First-principles data

When W2NbVTe8 (Imm2) is calculated with rVV10, the magnetic moment is 0.15 Bohr magnetons per atom. We ran SOGGA on MnFe2Al3 (P4/mmm) and found that its density of states within about 0.2 eV of the Fermi energy is 0.923 states/eV per atom, its spin polarization around the Fermi energy is -70.01 % and its maximum local spin moment is 2.151 μ_B. We ran rVV10 on ordered MoS0.5Te1.5 (P-3m1) (-3% (0001) biaxial strain, out-of-plane dimension fixed) and found that its lowest ω_opt(Γ) (< 0 if imaginary) is 16.97 1/cm. When ordered Cd0.25Zn0.75Se (P-4m2) (-1.5% (110) biaxial strain) is calculated with MS-PBEl, the computed energy band gap is 1.31 eV. Measurements on Cd0.25Zn0.75Se (alloy, F-43m) find a band gap of 2.46 eV (film, 15 K, photoluminescence). When MoV (Pm-3m) is calculated with HSEsol, the volume per atom is 13.8 Å³/atom. When Sc2CH2 (P-3m1) (+1% (0001) biaxial strain) is calculated with r2SCAN, the density of states within about 0.2 eV of the Fermi energy is 0.118 states/eV per atom, the strain energy per atom is 1.959 meV atom⁻¹ and the average in-plane normal stress (+ tensile, − compressive) is 2.844 GPa. We ran LDA+U on Mo2CrS2Se4 (P3m1) (-3% (0001) biaxial strain) (remark: not the ground state; doubtful) and found that its volume per atom is 17.9 Å³/atom. We ran PBEsol on NbPtGa (F-43m) and found that its effective mass of electrons is 0.11 m₀. When Mg2HgZnS4 (P3m1) (at p = 4 GPa) is calculated with r2SCAN, the lowest ω_opt(Γ) (< 0 if imaginary) is 21.42 1/cm, the average high-frequency dielectric constant is 5.032 and the direction-averaged n(0) is 2.243. We ran N12 on Sc2AlGaW2O12 (P-3) and found that its computed energy band gap is 2.35 eV. We ran PET-OMAD-S (machine-learned potential) on Hf2PdTe6 (R-3) (remark: doubtful: the cell and its end members may not have kept one structure) and found that its mixing energy relative to PdTe2 and HfTe2 in the P-3m1 structure is 100.4 meV atom⁻¹. When In4GaPAs4 (R3m) (+1.5% (0001) biaxial strain) is calculated with HSE06, the computed direct band gap is 0.457 eV.